DFT results

Q: What does DFT-PBE give for CuAl2-type NiTa2?
A: The volumetric mass density is 14.79 g/cm3, the energy relative to competing phases is -47 meV/atom, the cohesive energy (E_coh) is 7.26 eV per atom and the density of states at the Fermi energy is 1.00 per eV per atom.

In experiments on KIO2F2 (Pca21), the formation enthalpy is -876.5 kJ/mol (298 K, solution calorimetry).
Q: What does PBE0 give for orthorhombic potassium difluoroiodate (Pca21, no. 29)?
A: The formation energy from the elements is -1.43 eV per atom.

Task: estimate the r2SCAN+D4 result for monoclinic AuLiI4 (P21/m, no. 11).
Answer: net magnetic moment μ 0.00 μ_B/atom

Q: What does DFT-HSE06 give for orthorhombic MnNiS2 (Pmc21, no. 26)?
A: The theoretical band gap E_g is 0.11 eV.

Task: estimate the DFT-r2SCAN result for tetragonal Co2Lu (I41/amd, no. 141).
Answer: formation energy from the elements -0.20 eV per atom

Task: estimate the DFT-r2SCAN result for tetragonal Al6NiTb2 (I4/mmm, no. 139).
Answer: formation energy from the elements -0.53 eV per atom

Q: What does DFT-r2SCAN give for tetragonal NiNaAs (P4/nmm, no. 129)?
A: The lowest Γ-point optical vibrational wavenumber is 67 cm^-1 and the highest zone-centre vibrational wavenumber excluding the longitudinal-optical (LO) shift is 236 cm^-1.

Q: What does r2SCAN+rVV10 give for TlSrI3 (Pnma)?
A: The volumetric mass density is 5.56 g/cm3, the energy relative to competing phases is -1 meV/atom and the cohesive energy (E_coh) is 3.20 eV per atom.

Task: estimate the DFT-r2SCAN result for ScRuPtAl (F-43m).
Answer: formation energy from the elements -1.03 eV per atom

Q: What does DFT-r2SCAN give for hexagonal VRbF3 (P63/mmc, no. 194)?
A: The formation energy from the elements is -3.02 eV per atom.

Task: estimate the DFT-r2SCAN result for G-phase Ni16Mg6Ge7.
Answer: cell volume per atom 12.9 Å³ per atom

Task: estimate the DFT-PBEsol result for trigonal Nb2TlCTe2 (P-3m1, no. 164).
Answer: cell volume per atom 20.5 Å³ per atom

Q: What does DFT-PBE give for orthorhombic W2TaB3 (Cmcm, no. 63) (no spin)?
A: The formation energy from the elements is -0.53 eV per atom.

Task: estimate the DFT-r2SCAN result for orthorhombic iron antimonate (Cmmm, no. 65).
Answer: formation energy from the elements -1.60 eV per atom

Task: estimate the DFT-r2SCAN result for La3Mg (Pm-3m).
Answer: volumetric mass density 5.41 g/cm3, cohesive energy (E_coh) 3.41 eV per atom and density of states at the Fermi energy 1.22 per eV per atom

Task: estimate the r2SCANh result for Fe2VO5 (C2/c).
Answer: band gap calculated with the r2SCANh hybrid functional 0.75 eV